Crystal & Symmetry & Case & lab value & Theory & Remark & Result \\
\hline
Be3Zn2Se5 & R3m & - & - & r2SCAN+rVV10 & - & average electron effective mass 0.37 mₑ \\
NaBC & #194 & +3% biaxial strain in the (0001) plane, other dimensions held & - & GGA-PBEsol & - & calculated electronic band gap 1.2 eV \\
Y$_{2}$Co$_{2}$Cu & #71 & on the lattice of Y2Ir2Cu & - & r²SCAN & doubtful & lowest optical-branch frequency at the BZ center (negative for an imaginary mode) -276.4 1/cm \\
InSnCu$_{4}$ & #216 & on the lattice of InNbCu4 & - & GGA-PBEsol & without LO-TO splitting & maximum zone-center phonon frequency (no LO-TO splitting) 333 1/cm \\
TaTiC$_{2}$ & #187 & - & - & GGA-PBEsol & - & volume 11 Å3/atom \\
MgAgCl3 & P-31m & -1.2% biaxial strain in the (11-20) plane & - & GGA-PBEsol & - & lowest optical-branch frequency at the BZ center (negative for an imaginary mode) 30.90 1/cm; mean clamped-ion dielectric constant 3.610; zero-frequency electronic refractive index (directional average) 1.900 \\
PbAg2Se2 & I4/mmm & - & - & MS0 & - & median optical excitation energy 2.320 eV \\
3R beta-CuCNS & #160 & +1% uniaxial strain along [11-20] & CuCNS (rhombohedral beta-CuCNS, R3m): smallest direct gap 3.84 eV (film, UV-vis absorption) & PBEsol0 & - & calculated smallest direct gap 4.342 eV \\
BaNaAuF$_{6}$ & #5 & - & - & HSE & - & calculated electronic band gap 4.0 eV \\
cinnabar-type mercury(II) selenide & #154 & - & HgSe (F-43m): highest zone-centre phonon 133 cm⁻¹ (90 K, Raman scattering) & GGA-PBEsol & without LO-TO splitting & maximum zone-center phonon frequency (no LO-TO splitting) 210 1/cm \\
VMo$_{3}$N$_{4}$ & #164 & - & - & DFT-LDA & - & mean density of states in a window of roughly ±0.2 eV centred on E$_{F}$ 0.411 states/eV per atom \\
Au$_{5}$AgSi & #123 & - & - & GGA-PBEsol & - & calculated electronic band gap 0.0 eV \\
Sr$_{2}$In$_{2}$O$_{5}$ & #12 & - & - & GGA-PBEsol & - & formation energy per atom -2.1 eV per atom \\
3R-moly disulfide & #160 & +3% uniaxial strain along [11-20] & - & BEEF-vdW & - & lowest optical-branch frequency at the BZ center (negative for an imaginary mode) 267.8 1/cm \\
KAuSe & #62 & - & - & TASK & - & calculated electronic band gap 3.2 eV \\
Mg$_{2}$TaPt$_{3}$ & #123 & - & - & r²SCAN & - & ρ$_{0}$ × λ (∥ c) 9.772 10⁻¹⁶ Ω m² \\